Calculated properties

When γ-gallium(II) selenide [R3m] is calculated with PBE+D3(BJ), the atomic volume is 24 Å³ per atom. In experiments on GaSe (P63/mmc), the volume is 24.24 Å³/atom (diffraction).
We ran SevenNet-0 (machine-learned potential) on spinel magnesium thioaluminate and found that its bulk modulus B0 is 78 GPa.